Simulation summary

crystal & symmetry & case & method & result & measured \\
\hline
ScNbNi2Sn2 & R3m & - & TASK & theoretical excess of the least direct gap over the band gap in TASK 0.58 eV & - \\
ZnAu2F8 & P21/c & - & r2SCAN+rVV10 & magnetic moment 0.00 μB per atom & - \\
(110) Ga$_{2}$ZnGeN$_{4}$ surface & Pmn2$_{1}$ & - & r²SCAN & surface energy 1.68 J/m² & - \\
HgC$_{3}$NH$_{10}$I$_{3}$ & P2$_{1}$/c & - & r2SCAN+rVV10 & formation energy -0.27 eV per atom & - \\
TaSc$_{3}$N$_{4}$ & P6$_{3}$/mmc & - & r2SCAN+rVV10 & theoretical band gap 0.00 eV & - \\
(100) zircon-type lutetium orthovanadate surface & I4$_{1}$/amd & slab: large & RPBE & adsorption energy of OH by RPBE 2.23 eV & - \\
ordered GaAs$_{0.875}$P$_{0.125}$ & F-43m & - & r²SCAN & formation energy -0.46 eV per atom & - \\
wurtz-stannite GaCd$_{2}$AgS$_{4}$ & - & - & r2SCANh & volume 23.4 Å³ per atom & volume 23.30 Å³/atom (293 K, diffraction) \\
MnLiI$_{4}$ & P2$_{1}$/c & - & HSE & theoretical band gap 0.67 eV & - \\
ZrCu$_{2}$K$_{2}$Te$_{4}$ & Fmm2 & - & r2SCAN+rVV10 & shear modulus 15 GPa; Young's modulus 39 GPa & - \\
Ag3BO3 & R-3c & neutral O vacancy & r²SCAN & change of the net moment by a vacancy 0.00 μB & - \\
(010) K$_{2}$GeAs$_{2}$ surface & Ibam & - & RPBE & adsorption energy of whole CO2 in RPBE -0.46 eV & - \\
AlTa$_{4}$C$_{3}$ MAX phase & - & $\mathrm{O_{i}}$ & r²SCAN & binding energy of one added O atom 3.83 eV; volume that one added O atom takes up 2.3 Å³; change of the cell's net moment with one O atom added 0.00 μB & - \\
chalcopyrite cadmium silicon arsenide & - & - & GGA-PBEsol & magnetic moment 0.00 μB per atom & - \\
BeCdSe$_{2}$ & Pna2$_{1}$ & $\mathrm{B_{Be}}$ & the study of a defect in HSE06 (with r2SCAN's lattice and size correction) & defect's donor level by HSE06, below the conduction-band bottom 0.31 eV; defect's acceptor level by HSE06, above the valence-band top 2.51 eV; defect's deepest level by HSE06, from the nearer band edge 0.31 eV & - \\
Ba3SrO4 & Pm-3m & - & r2SCAN, without spin-orbit coupling, over all directions & electron effective mass 0.51 electron masses & - \\